First-principles data

BEEF-vdW run on Ti5ScN6 (C2/m), at 4 GPa finished: density of states N(E) averaged over approximately EF ± 0.4 eV = 0.398 states/eV per atom
HSE06+D3(BJ) run on In6S2Se2Te5 (C2/m) finished: calculated VBM–CBM gap = 0.0 eV
r²SCAN run on Ge2Si3 (Imma) finished: maximum distance from Si to its first-shell neighbors = 2.400 Å
PET-OMat-S (machine-learned potential) run on PbCdCu2Te4 (I-42m) finished: softest optical mode frequency at q = 0 (negative if unstable) = 40.14 cm⁻¹
LDA run on NbIr2 (Fd-3m) finished: volume per atom = 16 Å³/atom
SevenNet-l3i5 (machine-learned potential) run on PdCoPt4 (Pmmm) finished: shear modulus (VRH average) = 71.82 GPa, isotropic Young's modulus in the Voigt–Reuss–Hill (VRH) scheme = 196.0 GPa, ν_VRH = 0.364, polycrystalline longitudinal sound velocity = 4.382 km s⁻¹, isotropic aggregate VS = 2.024 km s⁻¹, elastic Debye temperature θD = 275.7 K
PBEsol+D3 run on carbon dioxide (P42/mnm), at 1 GPa (remark: doubtful) finished: mh* (harmonic average over directions) = 2.722 m_e
MACE-MPA-0+D3(BJ) (machine-learned potential) run on CaC2-type strontium dicarbide finished: volume per atom = 18 Å³/atom; vs experimental value: volume = 19.09 Å³/atom (diffraction)
GGA-PBEsol run on Ca2ScIn3O8 (Cm) finished: heat of formation = -2.4 eV per atom
GGA-PBEsol run on zinc metagermanate (Pnma) (remark: doubtful) finished: mh* (harmonic average over directions) = 3.468 m_e
GGA-PBEsol run on RhNi3Pd2 (P4/mmm), on the lattice of RhPt3Pd2 finished: density of states N(E) averaged over approximately EF ± 0.2 eV = 1.678 states/eV per atom, spin polarization near the Fermi level = -63.73 %, largest atomic spin magnetic moment = 0.911 Bohr magnetons
LAK run on Co4Fe3Ge (P4/mmm) finished: volume per atom = 12 Å³/atom
r²SCAN run on barium nickel trioxide (Pm-3m) finished: volume per atom = 12 Å³/atom; vs experimental value: BaNiO3 (P63mc): volume = 13.20 Å³/atom (diffraction)
PET-MAD-S 1.6 (machine-learned potential) run on ditantalum silicide (I4/mcm), +1.6% uniaxial strain along [100] finished: volume per atom = 16 Å³/atom
LDA+U run on sodium uranate(V) (Pm-3m) finished: electron effective mass = 1.54 m_e
r²SCAN run on NbTaCaBaO6 (F-43m) finished: volume per atom = 13 Å³/atom
r²SCAN+rVV10 run on Al3Ir8Mg4Si (Pm-3m) finished: volume per atom = 14 Å³/atom
Stillinger-Weber (force field) run on Zn5Hg3S5Se3 (P3m1), +1% biaxial strain in the (0001) plane finished: volume per atom = 23 Å³/atom
rev-vdW-DF2 run on NCl (Fm-3m) finished: heat of formation = 2.1 eV per atom
HSE06+D3 run on POF (P21), +1.2% uniaxial strain along [001] finished: volume per atom = 17 Å³/atom
r²SCAN run on SiSn (I-4), -1.6% biaxial strain in the (001) plane finished: mh* (harmonic average over directions) = 0.129 m_e, total energy per atom referenced to zero strain = 5.097 meV atom⁻¹, half-trace of the in-plane stress tensor (compression negative) = -1.931 GPa
r²SCAN+D3(BJ) run on Al2GaB5N8 (P3m1) finished: volume per atom = 11 Å³/atom
r²SCAN run on PdV2AsS4 (P312) finished: ρ = 5.196 g cm⁻³, mean nearest-neighbor separation = 2.340 Å, lattice constant a = 5.415 Å, cell length c = 15.54 Å, average of the 2 shortest interatomic distances from the As site = 2.493 Å
r²SCAN run on V2NiAl2B2 (Cmmm) (remark: doubtful: it includes the strain energy of another functional's geometry) finished: heat of formation = -0.7 eV per atom
rigid-ion Morse (force field) run on CaGe2O5 (P-1) (remark: doubtful) finished: volume per atom = 12 Å³/atom; vs experimental value: volume = 11.35 Å³/atom (diffraction)
PET-MAD-S 1.6 (machine-learned potential) run on NbGe (Immm), +1.5% uniaxial strain along [100] finished: total energy per atom referenced to zero strain = 1.051 meV atom⁻¹, axial stress under uniaxial loading (tensile positive) = 1.276 GPa
TASK run on silicon dioxide (P6322) finished: electron effective mass = 0.59 m_e; vs experimental value: SiO2 (amorphous): electron mass = 0.5 m_e (film, tunnelling effective mass, thermally grown thin oxide, Fowler-Nordheim tunnelling)
PET-OMAD-S (machine-learned potential) run on HgPb3Te4 (P1) finished: volume per atom = 33 Å³/atom
LDA run on indium gallium zinc oxide (R3m) finished: calculated direct band gap = 1.161 eV; vs experimental value: InGaZnO4 (R-3m): band gap = 3.27 eV (powder, optical gap)
GGA-PBEsol run on Cu4HgS5 (I-4) finished: optical reflectivity at a wavelength of 589 nm = 58.49 %, index of refraction n for 589 nm light = 0.389, optical constant k at λ = 589 nm = 1.348, index of refraction n for 193 nm light = 1.883, optical constant k at λ = 193 nm = 1.764
GGA-PBEsol run on SnBeLi2Se4 (I-4), at 1 GPa finished: mh* (harmonic average over directions) = 0.503 m_e
GGA-PBEsol run on ScNdAs (I4/mmm) finished: magnetic moment per atom = 1.6 Bohr magnetons per atom